| formula | space group | case | expt. | method | remark | result |
|---|---|---|---|---|---|---|
| TiNbO4 | Cmmm | - | - | PBE+rVV10L | - | D(E) averaged from about 0.2 eV below to about 0.2 eV above EF 0.578 states/eV per atom |
| HfZrBr3Cl3 | P31m | at 0.5 GPa | - | LDA | doubtful: the average over energy may be far from the value at the Fermi level itself, and can even change the other way | D(E) averaged from about 0.2 eV below to about 0.2 eV above EF 0.348 states/eV per atom |
| Cd4Se3S | Pm-3m | on the lattice of Sn4Se3S | - | LDA | doubtful | D(E) averaged from about 0.2 eV below to about 0.2 eV above EF 0.236 states/eV per atom |
| ZrTiSe4 | P2/m | +0.5% biaxial strain in the (100) plane | - | r2SCAN | - | D(E) averaged from about 0.2 eV below to about 0.2 eV above EF 0.119 states/eV per atom |
| CoRhAl6 | P-6m2 | - | - | r2SCAN | - | D(E) averaged from about 0.2 eV below to about 0.2 eV above EF 0.175 states/eV per atom |
| Pt2Ni2GeSi3 | Pm | +1.5% uniaxial strain along [100] | - | WC | - | D(E) averaged from about 0.2 eV below to about 0.2 eV above EF 0.261 states/eV per atom |
| AuBNBr | P3m1 | - | - | rev-vdW-DF2 | doubtful | D(E) averaged from about 0.2 eV below to about 0.2 eV above EF 0.199 states/eV per atom |
| carborundum | P63/mmc | +1% uniaxial strain along [11-20] | - | PW91 | - | D(E) averaged from about 0.2 eV below to about 0.2 eV above EF 0.111 states/eV per atom |
| silver monoxide | P42/mmc | - | - | WC | - | D(E) averaged from about 0.2 eV below to about 0.2 eV above EF 0.448 states/eV per atom; mean magnitude of the group velocity on the Fermi surface 3.555 10⁵ m/s |
| In3GaS4 | Cmmm | - | - | PBE | - | D(E) averaged from about 0.2 eV below to about 0.2 eV above EF 0.340 states/eV per atom |
| NbW2Mo | Cmm2 | -3% biaxial strain in the (010) plane, other dimensions held | - | PBE | - | D(E) averaged from about 0.2 eV below to about 0.2 eV above EF 0.403 states/eV per atom; mean magnitude of the group velocity on the Fermi surface 7.966 10⁵ m/s |
| CoBr2 | - | sheet | - | optB88-vdW | - | D(E) averaged from about 0.2 eV below to about 0.2 eV above EF 0.841 states/eV per atom; DOS spin polarization near EF -54.43 %; maximum site-projected spin moment 2.377 Bohr magnetons |
| Ti4GaC2Bi | P-6m2 | -0.75% uniaxial strain along [0001] | - | PBEsol | - | D(E) averaged from about 0.2 eV below to about 0.2 eV above EF 0.473 states/eV per atom |
| tantalum disilicide | Fddd | - | TaSi2 (phase not stated): melting point = 2040 °C (congruent) | r2SCAN | - | D(E) averaged from about 0.2 eV below to about 0.2 eV above EF 0.231 states/eV per atom; Tm 2067 K |
| LaRhGe3 | I4mm | -3% biaxial strain in the (110) plane | - | optB88-vdW | - | D(E) averaged from about 0.2 eV below to about 0.2 eV above EF 0.352 states/eV per atom; total energy per atom referenced to zero strain 18.89 meV atom⁻¹; average in-plane stress (tensile positive) -4.900 GPa |
| Ti2VMoN4 | Cm | +3.6% biaxial strain in the (010) plane | - | LDA | - | D(E) averaged from about 0.2 eV below to about 0.2 eV above EF 0.465 states/eV per atom |
| CoNiGeSi | P21 | +2.4% uniaxial strain along [100], other dimensions held | - | PBE | - | D(E) averaged from about 0.2 eV below to about 0.2 eV above EF 0.493 states/eV per atom; total energy per atom referenced to zero strain 4.852 meV atom⁻¹; applied uniaxial stress (σ > 0 for tension) 5.189 GPa |
| BaMnGe | P4/nmm | -0.8% biaxial strain in the (001) plane | unstrained BaMnGe (P4/nmm): ordered moment = 3.7 μB (powder, for Mn, neutron diffraction) | vdW-DF-cx | - | D(E) averaged from about 0.2 eV below to about 0.2 eV above EF 0.500 states/eV per atom; maximum site-projected spin moment 3.582 Bohr magnetons |
| titanium(II) selenide | Pnma | - | - | PBE | - | D(E) averaged from about 0.2 eV below to about 0.2 eV above EF 0.542 states/eV per atom |
| TiWRuAl2 | I4mm | +1% uniaxial strain along [100] | - | PBEsol | - | D(E) averaged from about 0.2 eV below to about 0.2 eV above EF 0.735 states/eV per atom; applied uniaxial stress (σ > 0 for tension) 1.042 GPa |
| PtNiSi2 | Pmn21 | +1.6% biaxial strain in the (100) plane, other dimensions held | - | PBE | - | D(E) averaged from about 0.2 eV below to about 0.2 eV above EF 0.323 states/eV per atom; total energy per atom referenced to zero strain 7.753 meV atom⁻¹; average in-plane stress (tensile positive) 5.421 GPa |
| Ag3Cu3Bi2 | Pmm2 | on the lattice of Ag3Cu3Sn2 | - | AM05 | - | D(E) averaged from about 0.2 eV below to about 0.2 eV above EF 0.249 states/eV per atom |
| MnFeAuAl | F-43m | - | - | PBE | doubtful | D(E) averaged from about 0.2 eV below to about 0.2 eV above EF 0.404 states/eV per atom; DOS spin polarization near EF 53.92 % |
| Ba2SnTiSe6 | Pmm2 | - | - | PW91 | - | D(E) averaged from about 0.2 eV below to about 0.2 eV above EF 0.297 states/eV per atom |
| NiSn3P4 | I-42m | at 4 GPa | - | SCAN | doubtful | D(E) averaged from about 0.2 eV below to about 0.2 eV above EF 0.046 states/eV per atom |
| Ti3Nb3C4 | P3m1 | - | - | r2SCAN | - | D(E) averaged from about 0.2 eV below to about 0.2 eV above EF 0.642 states/eV per atom |
| NiCu4 | R-3m | - | - | PBEsol | - | D(E) averaged from about 0.2 eV below to about 0.2 eV above EF 0.471 states/eV per atom |
| C15 Laves phase TaV2 | - | - | - | PBEsol | - | D(E) averaged from about 0.2 eV below to about 0.2 eV above EF 1.292 states/eV per atom |
| NbSSe | - | ultrathin sheet | - | LDA | - | D(E) averaged from about 0.2 eV below to about 0.2 eV above EF 0.915 states/eV per atom |
| ZrCo2 | Fd-3m | - | - | WC | - | D(E) averaged from about 0.2 eV below to about 0.2 eV above EF 1.225 states/eV per atom |
| NbNCl | Pmn21 | - | - | SCAN | - | D(E) averaged from about 0.2 eV below to about 0.2 eV above EF 0.342 states/eV per atom |
| yttrium hexaboride | Pm-3m | - | - | LDA | - | D(E) averaged from about 0.2 eV below to about 0.2 eV above EF 0.116 states/eV per atom |